Simulation summary

According to r2SCAN0, rutile-type SiO₂ has a computed minimum direct band gap of 9.49 eV and a mass density of 4.36 g/cm^3. In experiments on it, the optical gap is 8.75 eV (single crystal, 290 K, optical absorption threshold) and the density is 4.28 g/cm³ (stishovite, 298 K, crystallographic).
According to r2SCAN+D4, AsBrCl4 (space group Pmmn) has a V/N of 29 Å^3/atom.
At the DFT-PBE level, tetragonal Eu₂Mg (space group No. 140) shows a V/N of 37 Å^3/atom.
According to DFT-r2SCAN, orthorhombic HfCuSi (space group No. 62) has a V/N of 15 Å^3/atom.
According to r2SCAN+D4, orthorhombic SiCH₅Cl (space group No. 36) has a V/N of 14 Å^3/atom.
According to DFT-r2SCAN, tetragonal Os₄Be₂Si₃ (space group No. 139) has a net spin moment of 0.0 μ_B/atom.
According to r2SCAN+rVV10, Tl2HgSe4 (space group I-42d) has a V/N of 32 Å^3/atom.
At the r2SCAN+rVV10 level, trigonal Ca₂SnI₆ (space group No. 164) shows a V/N of 40 Å^3/atom.
According to r2SCAN+rVV10, monoclinic LiMo₃NS₅ (space group No. 8) has a V/N of 16 Å^3/atom.
According to DFT-HSE06, CdCl2-type CoCl2 (space group R-3m) has a computed bandgap of 4.2 eV. In experiments on it, the optical gap is 3.35 eV (single crystal, charge-transfer absorption edge).
At the DFT-r2SCAN level, cubic GdPt₄Hg (space group No. 216) shows a V/N of 18 Å^3/atom.
According to DFT-PBE, tetragonal TmAu₄ (space group No. 87) has a V/N of 19 Å^3/atom.
At the DFT-PBE level, NiAs-type TiTe (space group No. 194) shows a computed bandgap of 0.0 eV.
According to HSE06+D3, rhombohedral NaSbTeSe (space group No. 160) has a net spin moment of 0.0 μ_B/atom.
At the DFT-r2SCAN level, tetragonal SrMgTiO₄ (space group No. 125) shows a mass density of 3.39 g/cm^3, an energy above the convex hull of competing phases of 315 meV per atom and a crystal binding energy relative to isolated atoms of 5.79 eV per atom.
According to DFT-r2SCAN, Li4CaAs2 (space group R-3m) has a mass density of 2.88 g/cm^3, an energy above the convex hull of competing phases of 6 meV per atom and a crystal binding energy relative to isolated atoms of 3.01 eV per atom.
At the PBE0 level, RbLiBeF4 (space group Pna21) shows a ΔHf of -3.2 eV per atom.
At the DFT-r2SCAN level, rhombohedral Gd₂Re₂Ni₁₅ (space group No. 166) shows a site magnetic moment (max.) of 7.10 μB, a saturation magnetization of 0.40 T, a spin polarization ratio at the Fermi energy (absolute value) of 37 % and an energy of the lowest non-ferromagnetic order relative to the ferromagnetic state of -13 meV per magnetic atom.
At the r2SCAN+D4 level, SeI3Cl (space group I-43m) shows a computed bandgap of 1.1 eV.
According to PBE+U, monoclinic Gd₂Ge₂WSiO₁₂ (space group No. 5) (remark: the magnetic order is undecided) has a net spin moment of 0.8 μ_B/atom.
According to DFT-r2SCAN, monoclinic Ca₂VReO₆ (space group No. 14) (remark: the magnetic order is undecided) has a site magnetic moment (max.) of 1.01 μB, a saturation magnetization of 0.00 T and a spin polarization ratio at the Fermi energy (absolute value) of 0.0 %.
At the DFT-r2SCAN level, tetragonal Pt₅ZnP (space group No. 123) shows a ΔHf of -0.5 eV per atom.
According to DFT-HSE06, triclinic CaCdB₂O₅ (space group No. 1) has a computed bandgap of 4.9 eV.
At the DFT-r2SCAN level, tetragonal Pt₂MnAl (space group No. 123) shows a site magnetic moment (max.) of 4.10 μB, a saturation magnetization of 0.00 T, a spin polarization ratio at the Fermi energy (absolute value) of 0.0 % and an energy of the lowest non-ferromagnetic order relative to the ferromagnetic state of -90 meV per magnetic atom.